First-principles data

* tetragonal Co2AlB2 (space group I41/amd): r2SCAN meta-GGA enthalpy of formation -0.24 eV atom⁻¹
* Hf10Ga4Sn3 (space group P31m), no spin: r2SCAN meta-GGA enthalpy of formation -0.46 eV atom⁻¹
* monoclinic ZrTi7O16 (space group C2/m): r2SCAN meta-GGA magnetic moment per atom 0.00 μ_B/atom
* orthorhombic Ta3NbPbB4 (space group Immm): r2SCAN meta-GGA enthalpy of formation -0.68 eV atom⁻¹
* tetragonal ZnTe2 (100) surface (space group P-421m), slab: large: the study of adsorption in HSE06+D4 (starting from r2SCAN+rVV10's structures) adsorption energy E_ads of CO calculated using HSE06 with the D4 dispersion correction -0.51 eV
* Fe3Co2Ge3 (space group Cmcm): r2SCAN meta-GGA theoretical bandgap 0.00 eV
* wurtzite BeTe (space group P63mc): G0W0 with spin-orbit coupling theoretical bandgap 3.14 eV [lab value: BeTe (F-43m): band gap = 2.8 eV (indirect)]
* monoclinic Li2Cu12Ni2Te15 (space group Pm): DFT (PBEsol) modulus of rigidity 14 GPa, Young's modulus 37 GPa
* orthorhombic Cu2ThTi2O7 (space group Pnnm): HSE06 hybrid DFT theoretical bandgap 2.01 eV
* triclinic Rb4Hf2B7N7F12 (space group P1): r2SCAN meta-GGA cell volume per atom 14.8 Å³ per atom
* Cs3RbHfO4 (space group Ima2): r2SCAN+rVV10 theoretical minimum vertical gap between the valence and conduction bands 2.75 eV
* In2Ga4S9 (space group P-4n2): r2SCAN+rVV10 D_calc 3.82 g/cm3, energy relative to competing phases 73 meV atom⁻¹, atomization energy per atom 3.74 eV atom⁻¹
* Al2OSe2 (space group R-3m): rev-vdW-DF2 cell volume per atom 22.1 Å³ per atom
* Mg3In4 (space group R-3), (10-10) surface: r2SCAN+rVV10 surface energy per unit area 0.58 J/m2
* orthorhombic Ca8Au3Si12 (space group Cmmm), neutral V_Ca defect: r2SCAN meta-GGA vacancy-induced change in total magnetic moment 0.00 Bohr magnetons
* orthorhombic Zn2PdO4 (010) surface (space group Cmmm): r2SCAN meta-GGA surface energy per unit area 1.04 J/m2
* La3AgSnS7 (space group P63): r2SCAN+rVV10 magnetic moment per atom 0.00 μ_B/atom
* cubic IrAl2 (space group Fm-3m): r2SCAN meta-GGA enthalpy of formation -0.78 eV atom⁻¹
* orthorhombic Ti2O3F2 (110) surface (space group Cmmm): r2SCAN meta-GGA surface energy per unit area 0.63 J/m2
* orthorhombic RbAlGeO4 (space group Pna21): HSE06 hybrid DFT theoretical bandgap 5.62 eV
* cubic CoSbS (space group P213): r2SCAN meta-GGA cell volume per atom 16.5 Å³ per atom [lab value: CoSbS (Pmn21): volume = 17.15 Å³/atom (diffraction)]
* orthorhombic YbPtZnGa (001) surface (space group Pnma): r2SCAN meta-GGA (remark: on (001), nearest to Ga and Yb) E_a(H2(g) dissociative adsorption, r2SCAN) 0.18 eV, energy barrier for H2 dissociation from the molecularly adsorbed state (r²SCAN) 0.29 eV, DFT-r2SCAN transition-state energy for bond cleavage in H2 0.18 eV
* orthorhombic LiMgOF (space group Pnma): r2SCAN meta-GGA D_calc 2.94 g/cm3, energy relative to competing phases 138 meV atom⁻¹, atomization energy per atom 4.69 eV atom⁻¹
* tetragonal KInTe2 (110) surface (space group I4/mcm): r2SCAN meta-GGA (remark: may be polar) surface energy per unit area 0.64 J/m2
* Be2B2O5 (space group C2/c): r2SCAN meta-GGA cell volume per atom 9.4 Å³ per atom
* orthorhombic TiW2B4 (114) surface (space group Immm): r2SCAN meta-GGA electron work function 4.41 eV
* WCoSi (space group Pnma): r2SCAN meta-GGA enthalpy of formation -0.30 eV atom⁻¹
* monoclinic La4Be2Al2O11 (space group C2): r2SCAN meta-GGA enthalpy of formation -3.46 eV atom⁻¹
* Ca5Cu2Ga2As4S2 (space group R-3m): DD-r2SCANH with spin-orbit coupling smallest vertical gap relative to the band gap E_g, both from DD-r2SCANH 0.00 eV
* cubic Ta6Ni8Be15 (space group Fm-3m): r2SCAN meta-GGA D_calc 9.35 g/cm3, energy relative to competing phases -70 meV atom⁻¹, atomization energy per atom 5.32 eV atom⁻¹, N(E_F) 0.31 per eV per atom
* triclinic Sb2SeBr4 (1-10) surface (space group P1): r2SCAN+rVV10 surface energy per unit area 0.23 J/m2
* KNa2Zr5Ni4Cu2Sn6 (space group P3m1): r2SCAN+rVV10 theoretical bandgap 0.00 eV